DFT results

Formula  Symmetry  Case  Method  Mean atomic volume [Å³ per atom]  measured
zinc-blende InP  F-43m  +1.5% uniaxial strain along [110]  Vashishta (force field)  25.4  unstrained InP (F-43m): volume = 25.03 Å³/atom (diffraction)
ordered Zr$_{0.5}$Hf$_{0.5}$SSe  P-3m1, no. 164  -  PBE+D3(BJ)  22.9  -